Simulation summary

crystal & symmetry & system & functional & remark & estimated Ce³⁺ 5d→4f emission energy [eV] \\
\hline
orthorhombic CaAl2S4 & No. 62 & - & an estimate of Ce³⁺'s light (r²SCAN+U ΔSCF and a learned potential's force constants, scaled to measurement) & - & 2.62 \\
rhombohedral SrCaBN2Cl & No. 160 & - & an estimate of Ce³⁺'s light (r²SCAN+U ΔSCF and a learned potential's force constants, scaled to measurement) & - & 2.35 \\
tetragonal Cs2CaH2Cl2 & No. 139 & - & an estimate of Ce³⁺'s light (PBEsol ΔSCF and a learned potential's force constants, scaled to measurement) & - & 2.35 \\
CaMgMo2O8 & C2/m & - & an estimate of Ce³⁺'s light (r²SCAN+U ΔSCF and a learned potential's force constants, scaled to measurement) & - & 2.53 \\
Gd3Al5O12 & Ia-3d & - & an estimate of Ce³⁺'s light (r²SCAN+U ΔSCF and a learned potential's force constants, scaled to measurement) & - & 2.19 \\
monoclinic Sr2LaAlO5 & No. 5 & - & an estimate of Ce³⁺'s light (r²SCAN+U ΔSCF and a learned potential's force constants, scaled to measurement) & - & 2.36 \\
NaGdI4 & P2/c & - & an estimate of Ce³⁺'s light (PBEsol ΔSCF and a learned potential's force constants, scaled to measurement) & - & 3.11 \\
YAl2BO6 & P21/c & - & an estimate of Ce³⁺'s light (PBEsol ΔSCF and a learned potential's force constants, scaled to measurement) & - & 3.08 \\
monoclinic NaLi3CaGd4Mg3Si4O16F8 & No. 5 & - & an estimate of Ce³⁺'s light (r²SCAN+U ΔSCF and a learned potential's force constants, scaled to measurement) & - & 2.33 \\
cubic perovskite CsCaH3 & - & - & an estimate of Ce³⁺'s light (r²SCAN+U ΔSCF and a learned potential's force constants, scaled to measurement) & - & 2.14 \\
rhombohedral LaYO3 & No. 148 & site: La1 & an estimate of Ce³⁺'s light (PBEsol ΔSCF and a learned potential's force constants, scaled to measurement) & - & 1.66 \\
rhombohedral CaHf(CN2)3 & No. 161 & - & an estimate of Ce³⁺'s light (r²SCAN+U ΔSCF and a learned potential's force constants, scaled to measurement) & - & 2.92 \\
monoclinic Ca2Al2SiO7 & No. 9 & - & an estimate of Ce³⁺'s light (r²SCAN+U ΔSCF and a learned potential's force constants, scaled to measurement) & in a strongly distorted host & 3.41 \\
olivine-type Ca2SiS4 & - & site: Ca1 & an estimate of Ce³⁺'s light (r²SCAN+U ΔSCF and a learned potential's force constants, scaled to measurement) & - & 2.33 \\
monoclinic SrAlSiN3 & No. 9 & - & an estimate of Ce³⁺'s light (PBEsol ΔSCF and a learned potential's force constants, scaled to measurement) & - & 2.52 \\
monoclinic K3GdI6 & No. 5 & - & an estimate of Ce³⁺'s light (PBEsol ΔSCF and a learned potential's force constants, scaled to measurement) & - & 3.24 \\